Calculated properties

r2SCAN predicts that SnGe2Si5 (R-3m) has a formation enthalpy of 0.08 eV/atom.
HSEsol gives Sn2CuKTe3 (P63mc, hexagonal) a formation enthalpy of -0.45 eV/atom.
r2SCAN gives Li4B3C5 (P63/mmc, hexagonal) a formation enthalpy of -0.33 eV/atom.
r2SCAN gives Al10Ag3Na4Si4 (I4/mmm, tetragonal) a formation enthalpy of -0.08 eV/atom.
In experiments on InPd (Pm-3m), the formation enthalpy is -122.8 kJ/mol (powder, 320 K, liquid-tin solution calorimetry). PBEsol predicts that InPd (Pm-3m, cubic) has a formation enthalpy of -0.53 eV/atom.
r²SCAN+rVV10 gives xenotime YPO4 (I41/amd, tetragonal) a formation enthalpy of -3.35 eV/atom.
r²SCAN+rVV10 gives GaGeAs2 (P-3m1) a formation enthalpy of -0.16 eV/atom.
r2SCAN gives Nb2HfScN4 (P-3m1, trigonal) a formation enthalpy of -1.68 eV/atom.
r²SCAN+D4 gives Bi2Se2Cl7 (P4/n, tetragonal) a formation enthalpy of -0.94 eV/atom.
r2SCAN gives Ba6Rb12O (R-3, rhombohedral) a formation enthalpy of -0.16 eV/atom.
r2SCAN predicts that CuCoTiHf (F-43m, cubic) has a formation enthalpy of -0.22 eV/atom.
r2SCAN gives MgK6Cl8 (Cmce, orthorhombic) a formation enthalpy of -2.21 eV/atom.
r²SCAN+rVV10 gives HgErRbCl6 (P312, trigonal) a formation enthalpy of -1.99 eV/atom.
HSEsol gives HfYBaN3 (C2/c, monoclinic) a formation enthalpy of -1.62 eV/atom.
r²SCAN+rVV10 predicts that PdRb2As2 (Cmcm, orthorhombic) has a formation enthalpy of -0.61 eV/atom.
Measurements on WBi2O6 (Pca21) find a formation enthalpy of -1441 kJ/mol (oxide-melt solution calorimetry). r2SCAN predicts that WBi2O6 (Pca21, orthorhombic) has a formation enthalpy of -1.84 eV/atom.